Calculated properties

According to HSE06+D3(BJ), WSeCl4 (space group P-1, No. 2) has a calculated direct band gap of 2.288 eV, a Voigt–Reuss–Hill shear modulus of 7.16 GPa, a Hill Young's modulus EH of 17.84 GPa and a Poisson's ratio from the Hill-averaged bulk and shear moduli of 0.245.
According to r2SCAN, HfTiIr2Zn2Ga2 (space group P-4m2, No. 115) (remark: doubtful: the gap is so narrow that the bands may be crossed or inverted) has a calculated band gap of 0.06 eV.
At the PBEsol level, ZrTe (space group P-6m2, No. 187) shows a cell volume per atom of 23.3 Å³ per atom. Measurements on ZrTe (P-6m2) find a volume of 23.68 Å³/atom (diffraction).
At the PET-OMAD-S (machine-learned potential) level, Cd2HgZnS4 (space group P-4m2) shows a cell volume per atom of 23.4 Å³ per atom.
At the HSE06 level, MgYAu4 (space group F-43m, No. 216) shows a cell volume per atom of 20.1 Å³ per atom.
According to r2SCAN, Ba4Zn2SbAsBi2 (space group Cm, No. 8) (remark: doubtful: the gap is so narrow that the bands may be inverted) has an electron effective mass m* of 0.68 m₀.
At the MACE-MPA-0+D3(BJ) (machine-learned potential) level, Cu2CdGeTe4 (space group I-42m) (at 0.5 GPa) (remark: without LO-TO splitting) shows a maximum zone-center phonon frequency (no LO-TO splitting) of 217 1/cm.
At the optB88-vdW level, Rb2CaThS4 (space group P2/m, No. 10) shows a calculated direct band gap of 2.382 eV.
At the r2SCAN level, TaNbCo6 (space group P4/mmm) shows an E_form of -0.04 eV per atom.
According to optB86b-vdW, In2Al2PAs3 (space group R3m) (+1.12% shear strain between [1-100] and [11-20]) has a calculated direct band gap of 0.619 eV.
At the MACE-MPA-0 (machine-learned potential) level, Ir2SbAsSe2 (space group P2_1, No. 4) shows a cell volume per atom of 19.3 Å³ per atom.
At the rSCAN level, CsSnI3 (space group I4/mcm, No. 140) (remark: doubtful: it includes the strain energy of another functional's geometry) shows an E_form of -1.17 eV per atom.